Calculations on PtGe in C2/m (at 2 GPa) with HSE12 yield a cell volume per atom of 18 Å3/atom. Experimentally, PtGe (Pnma) at ambient pressure has a volume of 16.08 Å³/atom (diffraction).

With PBEsol, we obtain for Cs2Li2ZrSe4 in #21 an E_form of -1.3 eV/atom.

Calculations on Sc2HfO2 in Immm with OFR2 yield a cell volume per atom of 13 Å3/atom.

Calculations on BaAg2Ga2 in #139 with r²SCAN+SOC yield an E_form of -0.3 eV/atom.

Calculations on TiCoGe in P-62m (+2.4% biaxial strain in the (0001) plane) with PET-OMat-S (machine-learned potential) yield a strain-induced change in total energy of 8.888 meV atom⁻¹ and a mean in-plane stress (negative in compression) of 3.752 GPa.

With HSE06, we obtain for ScTlS2 in #166 a calculated minimum vertical band gap of 2.611 eV and a harmonic average of the effective mass of holes over crystal directions of 0.313 m_0.

Calculations on Pb2Sn2SSe3 in Pmm2 (-1.5% uniaxial strain along [010]) with r²SCAN+SOC yield a cell volume per atom of 28 Å3/atom.

Calculations on NaAlGeO4 in #82 with PBEsol (remark: doubtful) yield a harmonic average of the effective mass of holes over crystal directions of 3.216 m_0.